Relaxed structures from a DFT study of Nb on Bi's site in Bi2Te3 (R-3m)

They can include metastable forms and reference structures, such as a clean host or a free molecule. Learned potentials proposed many of the starting structures, and made any amorphous part.

A periodic cell (Bi37NbTe57, charge +2), relaxed in r2SCAN+rVV10:
95
Lattice="-4.3949 10.1496 -10.4599 -15.3822 3.8061 0 -4.3949 12.687 10.4599" pbc="T T T"
Bi -17.587 12.683 -8.417
Bi -13.212 12.676 -8.416
Bi -8.803 12.662 -8.406
Te -4.4 7.617 -6.7
Te -15.394 11.41 -6.699
Te -11.004 11.412 -6.696
Te -6.596 11.414 -6.694
Te -17.578 15.227 -6.703
Te -13.168 15.237 -6.717
Te -8.795 15.213 -6.708
Te -10.988 6.347 -3.766
Te -6.595 6.359 -3.751
Te -13.176 10.146 -3.759
Te -8.786 10.15 -3.754
Te -17.578 10.158 -3.762
Te -4.398 10.152 -3.785
Te -15.378 13.953 -3.76
Te -6.587 13.953 -3.758
Te -17.586 17.757 -3.764
Te -8.797 17.775 -3.783
Te -10.958 13.943 -3.739
Te -13.203 17.753 -3.746
Bi -13.188 5.079 -2.06
Bi -4.397 5.067 -2.061
Bi -6.6 8.887 -2.067
Bi -17.584 12.692 -2.075
Bi -8.799 12.699 -2.058
Bi -19.78 16.498 -2.067
Bi -15.381 16.506 -2.056
Bi -10.963 16.531 -2.054
Bi -13.168 20.332 -2.053
Bi -8.807 5.081 -2.034
Bi -15.371 8.881 -2.049
Bi -10.987 8.867 -2.03
Bi -13.199 12.67 -2.031
Bi -6.581 16.511 -2.043
Bi -17.601 20.317 -2.045
Bi -8.766 20.308 -2.048
Te -0.008 0.006 -0.005
Te -10.991 3.811 0
Te -6.594 3.831 0.02
Te -2.205 3.823 0.015
Te -13.188 7.61 -0.004
Te -8.784 7.622 0.005
Te -15.385 11.418 -0.018
Te -10.973 11.417 0.024
Te -13.203 15.222 0.015
Te -8.792 15.212 0.021
Te -19.792 19.035 -0.02
Te -15.402 19.027 -0.001
Te -10.996 19.03 -0.006
Te -21.988 22.839 -0.01
Te -17.594 22.843 -0.012
Te -13.198 22.838 -0.001
Te -4.398 7.844 0.137
Te -6.404 11.312 0.146
Te -17.761 15.126 0.124
Nb -4.415 10.139 1.924
Bi -15.388 6.328 2.047
Bi -10.999 6.346 2.028
Bi -6.589 6.298 2.002
Bi -17.616 10.103 1.995
Bi -13.218 10.157 2.035
Bi -8.828 10.176 2.015
Bi -15.363 14.005 1.99
Bi -6.641 13.956 2.008
Bi -17.541 17.772 1.991
Bi -8.802 17.772 2.045
Bi -19.791 21.554 2.035
Bi -15.389 21.575 2.045
Bi -10.995 21.572 2.046
Bi -11.008 13.969 2.068
Bi -13.173 17.784 2.055
Te -6.367 9.018 3.516
Te -17.817 12.827 3.496
Te -19.778 16.234 3.499
Te -15.421 8.894 3.739
Te -10.986 8.9 3.745
Te -13.233 12.706 3.749
Te -15.388 16.505 3.746
Te -6.602 16.471 3.743
Te -17.594 20.276 3.739
Te -8.805 12.699 3.764
Te -10.996 16.512 3.775
Te -13.195 20.314 3.767
Te -15.401 11.431 6.685
Te -10.993 11.429 6.691
Te -6.588 11.419 6.674
Te -17.597 15.222 6.669
Te -13.19 15.237 6.701
Te -8.797 15.261 6.723
Te -19.786 19.021 6.687
Bi -11.01 13.94 8.419
Bi -6.571 13.938 8.403
Bi -15.392 13.97 8.402

A periodic cell (Bi37NbTe57, atomic moments summing to 1.5 μB), relaxed in r2SCAN+rVV10:
95
Lattice="-4.3949 10.1496 -10.4599 -15.3822 3.8061 0 -4.3949 12.687 10.4599" pbc="T T T"
Bi -17.586 12.685 -8.414
Bi -13.194 12.69 -8.418
Bi -8.796 12.69 -8.415
Te -4.401 7.612 -6.699
Te -15.387 11.418 -6.697
Te -10.995 11.419 -6.702
Te -6.598 11.421 -6.7
Te -17.58 15.229 -6.7
Te -13.17 15.241 -6.703
Te -8.79 15.232 -6.692
Te -10.983 6.345 -3.76
Te -13.181 10.149 -3.759
Te -17.576 10.155 -3.754
Te -8.784 10.154 -3.751
Te -4.39 10.155 -3.759
Te -15.371 13.958 -3.752
Te -8.796 17.765 -3.766
Te -6.589 6.35 -3.747
Te -10.954 13.941 -3.738
Te -6.589 13.955 -3.75
Te -13.198 17.748 -3.735
Te -17.572 17.759 -3.748
Bi -13.185 5.073 -2.053
Bi -8.794 20.299 -2.051
Bi -8.792 5.08 -2.033
Bi -4.392 5.082 -2.038
Bi -15.372 8.878 -2.043
Bi -10.984 8.881 -2.033
Bi -6.59 8.892 -2.039
Bi -17.564 12.694 -2.05
Bi -13.172 12.677 -2.016
Bi -8.78 12.69 -2.036
Bi -19.774 16.497 -2.035
Bi -15.372 16.494 -2.038
Bi -10.977 16.494 -2.018
Bi -6.598 16.505 -2.04
Bi -17.588 20.305 -2.04
Bi -13.184 20.309 -2.037
Te -0.004 0.002 0.001
Te -10.99 3.808 0.003
Te -6.594 3.818 0.003
Te -2.199 3.807 -0.002
Te -13.184 7.611 -0.002
Te -8.788 7.616 0
Te -15.377 11.414 -0.006
Te -10.981 11.42 0.001
Te -13.183 15.224 -0.001
Te -8.794 15.219 0.008
Te -19.784 19.034 0
Te -15.39 19.028 0.002
Te -10.991 19.028 0.006
Te -21.979 22.838 0.001
Te -17.586 22.841 0.001
Te -13.193 22.838 0.007
Te -4.391 7.788 0.095
Te -6.455 11.338 0.096
Te -17.716 15.141 0.096
Nb -4.397 10.144 1.885
Bi -15.389 6.345 2.044
Bi -10.986 6.347 2.042
Bi -6.576 6.359 2.043
Bi -13.185 10.148 2.045
Bi -17.595 10.163 2.045
Bi -6.601 13.929 2.044
Bi -17.584 17.741 2.037
Bi -13.197 17.755 2.047
Bi -8.796 17.753 2.046
Bi -19.789 21.557 2.044
Bi -15.394 21.561 2.046
Bi -10.997 21.564 2.044
Bi -8.772 10.149 2.058
Bi -11.001 13.949 2.054
Bi -15.406 13.952 2.052
Te -19.781 16.275 3.542
Te -6.408 8.991 3.563
Te -17.763 12.79 3.561
Te -15.396 8.895 3.757
Te -10.976 8.884 3.766
Te -13.207 12.685 3.766
Te -8.795 12.688 3.774
Te -15.393 16.488 3.767
Te -10.995 16.494 3.766
Te -6.595 16.474 3.759
Te -17.593 20.28 3.758
Te -13.193 20.3 3.765
Te -15.393 11.421 6.696
Te -10.987 11.426 6.704
Te -6.595 11.415 6.694
Te -17.592 15.219 6.686
Te -13.187 15.223 6.704
Te -8.793 15.26 6.728
Te -19.78 19.015 6.696
Bi -15.392 13.959 8.41
Bi -11 13.96 8.434
Bi -6.583 13.958 8.43

A periodic cell (Bi37NbTe57, charge -1, atomic moments summing to 2.1 μB), relaxed in r2SCAN+rVV10:
95
Lattice="-4.3949 10.1496 -10.4599 -15.3822 3.8061 0 -4.3949 12.687 10.4599" pbc="T T T"
Bi -17.585 12.688 -8.418
Bi -13.187 12.697 -8.42
Bi -8.795 12.696 -8.426
Te -4.4 7.612 -6.703
Te -15.387 11.427 -6.698
Te -10.99 11.422 -6.707
Te -6.6 11.424 -6.707
Te -17.582 15.231 -6.701
Te -13.179 15.241 -6.695
Te -8.788 15.236 -6.696
Te -10.979 6.348 -3.76
Te -13.182 10.156 -3.759
Te -4.389 10.156 -3.755
Te -8.794 17.765 -3.768
Te -6.581 6.349 -3.744
Te -17.583 10.159 -3.747
Te -8.779 10.159 -3.746
Te -10.949 13.939 -3.736
Te -15.376 13.963 -3.743
Te -6.59 13.953 -3.746
Te -13.199 17.74 -3.736
Te -17.573 17.757 -3.744
Bi -13.186 5.073 -2.055
Bi -8.804 20.301 -2.061
Bi -8.781 5.082 -2.036
Bi -4.388 5.106 -2.017
Bi -15.377 8.88 -2.046
Bi -10.977 8.889 -2.036
Bi -6.574 8.896 -2.019
Bi -17.572 12.702 -2.023
Bi -13.166 12.683 -2.016
Bi -8.765 12.684 -2.019
Bi -19.77 16.493 -2.022
Bi -15.381 16.486 -2.024
Bi -10.977 16.481 -2.016
Bi -6.6 16.502 -2.041
Bi -17.582 20.305 -2.041
Bi -13.198 20.291 -2.041
Te -0.002 0.003 -0.001
Te -10.989 3.808 0.001
Te -6.596 3.809 -0.003
Te -2.196 3.804 -0.006
Te -13.184 7.611 -0.004
Te -8.789 7.614 -0.002
Te -15.377 11.416 -0.007
Te -10.982 11.419 -0.001
Te -13.178 15.227 -0.002
Te -8.792 15.223 0.005
Te -19.783 19.039 0.002
Te -15.386 19.036 -0.003
Te -10.986 19.03 0.003
Te -21.978 22.841 0.001
Te -17.585 22.841 0.002
Te -13.188 22.834 0.003
Te -4.393 7.754 0.081
Te -6.473 11.349 0.084
Te -17.695 15.16 0.085
Nb -4.396 10.149 1.892
Bi -10.983 6.349 2.042
Bi -15.389 6.351 2.041
Bi -13.18 10.149 2.044
Bi -10.992 13.946 2.045
Bi -8.796 17.749 2.04
Bi -13.207 17.752 2.035
Bi -19.789 21.563 2.044
Bi -15.399 21.558 2.04
Bi -10.997 21.563 2.038
Bi -6.584 6.383 2.068
Bi -8.754 10.136 2.072
Bi -17.587 10.183 2.061
Bi -15.418 13.94 2.063
Bi -6.571 13.926 2.07
Bi -17.617 17.741 2.065
Te -6.404 8.989 3.586
Te -17.766 12.794 3.578
Te -19.777 16.272 3.581
Te -15.387 8.896 3.762
Te -10.977 8.879 3.767
Te -13.199 12.682 3.763
Te -8.787 12.682 3.773
Te -15.397 16.486 3.763
Te -10.997 16.491 3.756
Te -6.591 16.482 3.765
Te -17.596 20.293 3.766
Te -13.193 20.297 3.758
Te -15.392 11.423 6.695
Te -10.987 11.424 6.703
Te -6.598 11.415 6.693
Te -17.585 15.221 6.683
Te -13.183 15.223 6.703
Te -8.791 15.266 6.731
Te -19.777 19.02 6.694
Bi -15.391 13.959 8.408
Bi -10.989 13.974 8.438
Bi -6.59 13.964 8.428

A periodic cell (Bi37NbTe57, charge +1, atomic moments summing to 0.8 μB), relaxed in r2SCAN+rVV10:
95
Lattice="-4.3949 10.1496 -10.4599 -15.3822 3.8061 0 -4.3949 12.687 10.4599" pbc="T T T"
Bi -17.586 12.686 -8.419
Bi -13.201 12.684 -8.421
Bi -8.797 12.675 -8.415
Te -4.399 7.614 -6.703
Te -15.389 11.418 -6.702
Te -10.998 11.416 -6.702
Te -6.595 11.418 -6.699
Te -17.578 15.231 -6.705
Te -13.165 15.243 -6.716
Te -8.793 15.22 -6.707
Te -10.987 6.346 -3.767
Te -6.59 6.355 -3.755
Te -17.577 10.161 -3.759
Te -13.18 10.151 -3.764
Te -8.785 10.152 -3.755
Te -4.392 10.156 -3.776
Te -15.378 13.956 -3.757
Te -6.589 13.958 -3.754
Te -17.574 17.762 -3.757
Te -8.8 17.771 -3.773
Te -10.956 13.943 -3.74
Te -13.2 17.749 -3.74
Bi -13.188 5.075 -2.059
Bi -4.395 5.074 -2.051
Bi -6.596 8.888 -2.063
Bi -17.571 12.694 -2.07
Bi -19.779 16.503 -2.052
Bi -8.801 5.083 -2.037
Bi -15.369 8.883 -2.046
Bi -10.988 8.878 -2.036
Bi -13.18 12.675 -2.021
Bi -8.791 12.695 -2.049
Bi -15.374 16.501 -2.048
Bi -10.978 16.507 -2.031
Bi -6.595 16.511 -2.044
Bi -17.595 20.313 -2.046
Bi -13.181 20.32 -2.04
Bi -8.784 20.301 -2.05
Te -0.007 0.005 -0.002
Te -10.989 3.812 -0.002
Te -6.593 3.83 0.011
Te -2.203 3.817 0.004
Te -13.186 7.611 -0.006
Te -8.788 7.621 -0.004
Te -15.382 11.42 -0.014
Te -10.98 11.419 0.002
Te -13.187 15.224 0.001
Te -8.788 15.213 0.015
Te -19.787 19.036 -0.009
Te -15.406 19.02 0.008
Te -10.995 19.028 0.002
Te -21.984 22.84 -0.005
Te -17.588 22.843 -0.004
Te -13.197 22.834 0.001
Te -4.393 7.819 0.117
Te -6.434 11.327 0.105
Te -17.738 15.13 0.111
Nb -4.407 10.154 1.878
Bi -15.388 6.338 2.043
Bi -10.991 6.349 2.029
Bi -6.581 6.335 2.019
Bi -17.601 10.134 2.023
Bi -13.198 10.154 2.036
Bi -8.794 10.161 2.04
Bi -6.619 13.938 2.017
Bi -15.389 13.974 2.038
Bi -17.571 17.751 2.017
Bi -8.8 17.762 2.042
Bi -19.791 21.558 2.036
Bi -15.39 21.567 2.045
Bi -10.995 21.567 2.044
Bi -11.008 13.955 2.057
Bi -13.185 17.764 2.052
Te -6.384 9.011 3.535
Te -17.792 12.806 3.511
Te -19.786 16.233 3.537
Te -15.405 8.896 3.748
Te -6.598 16.467 3.745
Te -17.594 20.275 3.745
Te -10.981 8.891 3.753
Te -13.216 12.691 3.764
Te -8.797 12.692 3.766
Te -15.392 16.498 3.761
Te -10.994 16.499 3.768
Te -13.193 20.303 3.765
Te -15.398 11.428 6.689
Te -10.988 11.43 6.699
Te -6.598 11.416 6.69
Te -17.595 15.217 6.678
Te -13.187 15.23 6.701
Te -8.794 15.262 6.724
Te -19.785 19.02 6.692
Bi -15.393 13.965 8.406
Bi -11.006 13.954 8.426
Bi -6.579 13.95 8.418

A periodic cell (Bi19NbTe30, charge +2), relaxed in HSE06:
50
Lattice="-10.9873 3.8061 0 -2.1975 6.3435 -10.4599 -2.1975 -8.8809 -10.4599" pbc="T T T"
Te -4.407 -2.504 -20.883
Bi -8.76 -0.102 -18.951
Bi -13.161 -0.003 -18.862
Te -10.954 -1.261 -17.159
Te -13.198 2.536 -17.211
Te -6.605 -1.326 -17.147
Te -4.361 -2.466 -14.267
Te -13.175 -2.485 -14.218
Te -8.76 -2.497 -14.238
Te -10.949 1.278 -14.165
Te -6.573 1.315 -14.191
Te -13.169 5.113 -14.185
Te -8.795 5.097 -14.185
Bi -6.582 -3.791 -12.555
Bi -13.221 0.006 -12.552
Bi -10.97 -3.796 -12.486
Bi -8.818 -0.001 -12.513
Bi -4.409 0.032 -12.48
Bi -6.573 3.805 -12.489
Bi -10.955 3.869 -12.51
Bi -13.171 7.605 -12.49
Te -8.773 -5.068 -10.481
Te -10.989 -1.267 -10.451
Te -8.784 2.544 -10.4
Te -4.396 2.535 -10.44
Te -11.008 6.327 -10.424
Te -6.602 6.345 -10.411
Te -4.399 -4.864 -10.346
Te -6.388 -1.398 -10.332
Te -2.418 -1.346 -10.244
Bi -2.237 -6.433 -8.493
Nb -4.383 -2.565 -8.508
Bi -8.831 -2.476 -8.492
Bi -6.621 1.241 -8.421
Bi -10.99 1.33 -8.433
Bi -2.194 1.258 -8.362
Bi -4.393 5.02 -8.359
Bi -8.784 5.056 -8.356
Te -6.367 -3.692 -7.032
Te -2.453 -3.683 -6.958
Te -4.427 -0.284 -6.872
Te -8.845 -0.025 -6.711
Te -6.607 3.719 -6.662
Te -2.182 3.775 -6.657
Te -11.001 3.774 -6.641
Te -2.189 -1.22 -3.763
Te -8.777 2.57 -3.75
Te -4.383 2.558 -3.788
Bi -2.205 1.278 -2.077
Bi -6.599 1.319 -2.016

A periodic cell (Bi19NbTe30, net moment 2 μB), relaxed in HSE06 with forces of up to 0.13 eV/Å left:
50
Lattice="-10.9873 3.8061 0 -2.1975 6.3435 -10.4599 -2.1975 -8.8809 -10.4599" pbc="T T T"
Bi -13.185 -0.003 -18.86
Bi -8.778 -0.011 -18.891
Te -10.986 -1.276 -17.16
Te -6.608 -1.301 -17.155
Te -13.208 2.521 -17.189
Te -13.18 -2.486 -14.221
Te -8.764 -2.493 -14.226
Te -4.361 -2.487 -14.248
Te -6.569 1.315 -14.214
Te -13.151 5.117 -14.176
Te -8.809 5.104 -14.176
Te -10.971 1.28 -14.142
Bi -10.987 -3.784 -12.495
Bi -6.569 -3.792 -12.535
Bi -13.197 0.001 -12.495
Bi -8.801 0.021 -12.525
Bi -4.395 0.013 -12.493
Bi -6.602 3.813 -12.471
Bi -10.971 3.865 -12.478
Bi -13.183 7.642 -12.488
Te -2.21 -8.866 -10.454
Te -8.791 -5.068 -10.475
Te -10.985 -1.259 -10.476
Te -6.592 6.337 -10.453
Te -4.42 -4.93 -10.376
Te -6.45 -1.361 -10.383
Te -8.775 2.542 -10.428
Te -4.398 2.527 -10.445
Te -10.997 6.342 -10.44
Te -2.31 -1.306 -10.335
Nb -4.394 -2.534 -8.638
Bi -2.215 -6.34 -8.438
Bi -8.755 -2.542 -8.415
Bi -6.59 1.213 -8.394
Bi -2.226 1.229 -8.375
Bi -11.028 1.268 -8.399
Bi -4.394 5.048 -8.389
Bi -8.79 5.051 -8.39
Te -6.391 -3.736 -6.959
Te -2.423 -3.717 -6.93
Te -4.408 -0.272 -6.839
Te -8.822 -0.056 -6.682
Te -6.607 3.738 -6.684
Te -11.006 3.762 -6.667
Te -2.214 3.771 -6.674
Te -2.186 -1.218 -3.759
Te -8.769 2.575 -3.755
Te -4.374 2.567 -3.784
Bi -2.204 1.274 -2.067
Bi -6.591 1.307 -2.016

A periodic cell (Bi19NbTe30, charge -1, net moment 3 μB), relaxed in HSE06:
50
Lattice="-10.9873 3.8061 0 -2.1975 6.3435 -10.4599 -2.1975 -8.8809 -10.4599" pbc="T T T"
Bi -13.187 -0.004 -18.866
Bi -8.776 0.001 -18.882
Te -10.993 -1.283 -17.162
Te -6.602 -1.289 -17.156
Te -13.197 2.521 -17.186
Te -13.18 -2.486 -14.218
Te -8.763 -2.482 -14.224
Te -4.363 -2.487 -14.237
Te -6.566 1.318 -14.233
Te -13.151 5.113 -14.176
Te -8.815 5.093 -14.185
Te -10.971 1.279 -14.14
Bi -10.988 -3.781 -12.501
Bi -6.56 -3.784 -12.508
Bi -13.191 0.007 -12.473
Bi -8.778 0.022 -12.528
Bi -4.391 0.009 -12.493
Bi -10.978 3.845 -12.47
Bi -6.611 3.818 -12.475
Bi -13.197 7.647 -12.487
Te -8.79 -5.077 -10.481
Te -10.981 -1.257 -10.483
Te -6.596 6.327 -10.467
Te -10.992 6.352 -10.451
Te -4.419 -4.947 -10.392
Te -6.467 -1.347 -10.394
Te -2.301 -1.287 -10.362
Te -4.403 2.534 -10.45
Te -8.785 2.55 -10.443
Nb -4.384 -2.545 -8.601
Bi -2.195 -6.315 -8.413
Bi -8.735 -2.55 -8.416
Bi -11.044 1.248 -8.398
Bi -6.579 1.209 -8.375
Bi -2.236 1.222 -8.369
Bi -8.799 5.049 -8.402
Bi -4.393 5.058 -8.398
Te -6.409 -3.759 -6.951
Te -2.399 -3.744 -6.891
Te -4.412 -0.246 -6.843
Te -8.824 -0.062 -6.685
Te -6.605 3.749 -6.68
Te -11.019 3.754 -6.671
Te -2.221 3.774 -6.677
Te -2.191 -1.21 -3.765
Te -8.77 2.579 -3.763
Te -4.372 2.568 -3.778
Bi -2.212 1.289 -2.058
Bi -6.597 1.295 -2.028
Te -0.006 0.002 -0.013

A periodic cell (Bi19NbTe30, charge +1, net moment 1 μB), relaxed in HSE06 with forces of up to 0.13 eV/Å left:
50
Lattice="-10.9873 3.8061 0 -2.1975 6.3435 -10.4599 -2.1975 -8.8809 -10.4599" pbc="T T T"
Bi -13.167 0.004 -18.865
Bi -8.759 -0.048 -18.925
Te -10.963 -1.27 -17.17
Te -6.603 -1.312 -17.152
Te -13.201 2.523 -17.177
Te -4.359 -2.474 -14.254
Te -13.176 -2.484 -14.218
Te -8.763 -2.496 -14.236
Te -10.959 1.285 -14.176
Te -6.581 1.322 -14.212
Te -13.158 5.119 -14.194
Te -8.804 5.099 -14.185
Bi -6.575 -3.786 -12.56
Bi -10.979 -3.787 -12.484
Bi -13.183 -0.007 -12.527
Bi -8.817 0.017 -12.523
Bi -4.406 0.027 -12.485
Bi -6.6 3.799 -12.475
Bi -10.965 3.873 -12.509
Bi -13.183 7.623 -12.492
Te -8.784 -5.067 -10.476
Te -10.99 -1.259 -10.474
Te -2.209 -8.853 -10.442
Te -4.4 -4.883 -10.363
Te -6.43 -1.38 -10.366
Te -8.775 2.543 -10.428
Te -4.401 2.531 -10.436
Te -11.007 6.332 -10.43
Te -6.593 6.357 -10.425
Te -2.365 -1.331 -10.285
Nb -4.399 -2.523 -8.582
Bi -2.215 -6.388 -8.467
Bi -8.777 -2.517 -8.417
Bi -6.634 1.224 -8.423
Bi -2.204 1.238 -8.373
Bi -11.024 1.277 -8.398
Bi -8.789 5.043 -8.378
Bi -4.39 5.037 -8.375
Te -6.377 -3.702 -6.961
Te -2.441 -3.713 -6.948
Te -4.433 -0.274 -6.858
Te -8.837 -0.048 -6.664
Te -6.606 3.724 -6.682
Te -10.998 3.771 -6.651
Te -2.191 3.766 -6.673
Te -2.192 -1.225 -3.765
Te -8.773 2.574 -3.751
Te -4.383 2.559 -3.786
Bi -2.206 1.26 -2.073
Bi -6.596 1.322 -2.009

A periodic cell (Bi19NbTe30, charge -2), relaxed in HSE06:
50
Lattice="-10.9873 3.8061 0 -2.1975 6.3435 -10.4599 -2.1975 -8.8809 -10.4599" pbc="T T T"
Bi -13.183 0.002 -18.887
Bi -8.764 -0.045 -18.917
Te -10.979 -1.271 -17.183
Te -6.606 -1.308 -17.165
Te -13.196 2.533 -17.179
Te -8.769 -2.465 -14.241
Te -4.361 -2.498 -14.219
Te -13.123 -2.41 -14.238
Te -10.926 1.285 -14.152
Te -6.536 1.296 -14.198
Te -13.138 5.139 -14.181
Te -8.889 5.047 -14.114
Bi -6.576 -3.853 -12.52
Bi -10.996 -3.754 -12.514
Bi -13.175 0.043 -12.472
Bi -8.771 -0.014 -12.521
Bi -4.384 0.014 -12.478
Bi -13.214 7.665 -12.495
Bi -11.053 3.782 -12.429
Bi -6.655 3.796 -12.411
Te -2.206 -8.866 -10.468
Te -8.79 -5.078 -10.477
Te -10.981 -1.25 -10.472
Te -6.571 6.329 -10.497
Te -4.43 -4.923 -10.415
Te -6.43 -1.361 -10.386
Te -8.806 2.534 -10.406
Te -4.407 2.527 -10.448
Te -11.048 6.352 -10.406
Te -2.382 -1.31 -10.223
Nb -4.429 -2.599 -8.574
Bi -2.183 -6.312 -8.392
Bi -8.755 -2.542 -8.426
Bi -6.59 1.202 -8.378
Bi -11.037 1.28 -8.371
Bi -4.383 5.032 -8.396
Bi -8.785 5.062 -8.416
Bi -2.23 1.27 -8.313
Te -6.389 -3.77 -6.993
Te -2.507 -3.699 -6.913
Te -4.462 -0.44 -6.902
Te -8.829 -0.053 -6.686
Te -6.609 3.742 -6.68
Te -11.016 3.777 -6.661
Te -2.226 3.777 -6.646
Te -2.231 -1.189 -3.758
Te -4.397 2.526 -3.765
Te -8.779 2.584 -3.757
Bi -2.225 1.286 -2.058
Bi -6.682 1.248 -1.962

A periodic cell (Bi19NbTe30, charge -4), relaxed in HSE06 with forces of up to 0.13 eV/Å left:
50
Lattice="-10.9873 3.8061 0 -2.1975 6.3435 -10.4599 -2.1975 -8.8809 -10.4599" pbc="T T T"
Bi -8.646 0.117 -18.941
Bi -13.171 -0.016 -18.779
Te -6.565 -1.314 -17.17
Te -10.884 -1.201 -17.152
Te -13.069 2.576 -17.191
Te -13.124 -2.707 -14.368
Te -4.373 -2.534 -14.417
Te -6.806 1.445 -14.281
Te -8.708 -2.455 -14.158
Te -10.895 1.313 -14.193
Te -13.096 5.178 -14.241
Te -8.759 5.142 -14.118
Bi -4.407 0.027 -12.765
Bi -13.159 -0.084 -12.72
Bi -10.967 -3.753 -12.47
Bi -8.787 0.085 -12.48
Bi -10.922 3.878 -12.454
Bi -6.501 -3.746 -12.443
Bi -13.203 7.634 -12.43
Bi -6.653 3.799 -12.326
Te -2.439 -1.403 -11.018
Te -8.713 -5.022 -10.487
Te -11.043 -1.206 -10.485
Te -4.373 2.463 -10.472
Te -8.839 2.585 -10.383
Te -10.982 6.349 -10.43
Te -6.539 6.353 -10.42
Te -13.146 10.128 -10.447
Te -4.234 -4.751 -10.329
Te -6.231 -1.252 -10.339
Nb -3.841 -2.221 -8.625
Bi -8.607 -2.374 -8.465
Bi -2.15 -6.387 -8.379
Bi -2.519 0.446 -8.371
Bi -11.843 1.374 -8.355
Bi -4.294 4.947 -8.362
Bi -6.644 1.243 -8.25
Bi -8.869 5.036 -8.26
Te -6.164 -3.553 -7.149
Te -2.614 -3.903 -6.67
Te -8.777 -0.045 -6.669
Te -2.111 3.794 -6.676
Te -4.585 -0.37 -6.595
Te -6.568 3.773 -6.608
Te -10.947 3.798 -6.494
Te -2.226 -1.213 -3.698
Te -8.728 2.571 -3.693
Te -4.332 2.615 -3.689
Bi -2.172 1.272 -2.07
Bi -6.612 1.283 -1.9

A periodic cell (Bi19NbTe30, charge -3, net moment 1 μB), relaxed in HSE06:
50
Lattice="-10.9873 3.8061 0 -2.1975 6.3435 -10.4599 -2.1975 -8.8809 -10.4599" pbc="T T T"
Te -15.349 1.272 -20.886
Bi -8.671 0.097 -18.947
Bi -13.178 0.003 -18.758
Te -6.575 -1.302 -17.176
Te -13.077 2.595 -17.186
Te -10.902 -1.231 -17.15
Te -13.119 -2.71 -14.372
Te -4.376 -2.503 -14.413
Te -6.81 1.434 -14.288
Te -8.72 -2.466 -14.18
Te -10.895 1.34 -14.202
Te -13.068 5.185 -14.24
Te -8.749 5.135 -14.112
Bi -13.147 -0.05 -12.725
Bi -4.41 0.027 -12.743
Bi -10.97 -3.758 -12.479
Bi -6.51 -3.752 -12.459
Bi -8.803 0.08 -12.504
Bi -10.918 3.925 -12.437
Bi -13.191 7.613 -12.426
Bi -6.64 3.786 -12.332
Te -2.445 -1.402 -10.981
Te -8.712 -5.021 -10.496
Te -11.049 -1.194 -10.495
Te -4.353 2.469 -10.456
Te -6.24 -1.265 -10.352
Te -8.826 2.564 -10.379
Te -10.974 6.347 -10.422
Te -6.545 6.337 -10.416
Te -4.252 -4.773 -10.336
Nb -3.893 -2.247 -8.607
Bi -8.637 -2.385 -8.467
Bi -2.167 -6.364 -8.421
Bi -2.471 0.503 -8.326
Bi -6.642 1.218 -8.293
Bi -11.795 1.355 -8.337
Bi -8.852 5.026 -8.303
Bi -4.296 4.962 -8.345
Te -6.2 -3.564 -7.156
Te -8.765 -0.052 -6.672
Te -2.114 3.802 -6.658
Te -2.571 -3.91 -6.633
Te -4.582 -0.291 -6.572
Te -6.576 3.766 -6.617
Te -11.015 3.748 -6.5
Te -2.211 -1.237 -3.712
Te -8.723 2.563 -3.687
Te -4.322 2.605 -3.711
Bi -2.149 1.261 -2.083
Bi -6.581 1.296 -1.902

A periodic cell (Bi19NbTe30, charge -2, net moment 2 μB), relaxed in HSE06:
50
Lattice="-10.9873 3.8061 0 -2.1975 6.3435 -10.4599 -2.1975 -8.8809 -10.4599" pbc="T T T"
Bi -13.17 0.005 -18.879
Bi -8.757 0.016 -18.9
Te -10.972 -1.255 -17.168
Te -6.601 -1.296 -17.164
Te -13.193 2.528 -17.178
Te -13.179 -2.482 -14.228
Te -8.766 -2.488 -14.224
Te -4.368 -2.5 -14.235
Te -10.951 1.281 -14.161
Te -6.568 1.311 -14.23
Te -13.142 5.114 -14.179
Te -8.823 5.079 -14.168
Bi -11 -3.764 -12.505
Bi -6.576 -3.811 -12.505
Bi -13.188 -0.004 -12.492
Bi -8.778 0.028 -12.538
Bi -4.377 0.006 -12.512
Bi -10.98 3.829 -12.462
Bi -13.209 7.66 -12.49
Bi -6.631 3.794 -12.448
Te -8.796 -5.075 -10.477
Te -10.979 -1.251 -10.481
Te -4.405 2.528 -10.45
Te -6.595 6.322 -10.478
Te -4.398 -4.94 -10.415
Te -6.459 -1.347 -10.393
Te -2.299 -1.28 -10.357
Te -8.789 2.545 -10.433
Te -11.012 6.356 -10.436
Nb -4.374 -2.546 -8.613
Bi -2.179 -6.317 -8.4
Bi -8.735 -2.541 -8.431
Bi -6.582 1.206 -8.368
Bi -2.231 1.23 -8.356
Bi -11.046 1.255 -8.376
Bi -4.387 5.048 -8.405
Bi -8.785 5.067 -8.396
Te -6.411 -3.755 -6.972
Te -2.397 -3.731 -6.884
Te -4.405 -0.26 -6.847
Te -8.82 -0.058 -6.684
Te -11.007 3.78 -6.67
Te -6.606 3.756 -6.68
Te -2.219 3.785 -6.675
Te -2.214 -1.209 -3.761
Te -4.392 2.545 -3.767
Te -8.774 2.577 -3.757
Bi -6.632 1.278 -2.008
Bi -2.229 1.265 -2.047
Te -0.005 0.006 -0.013
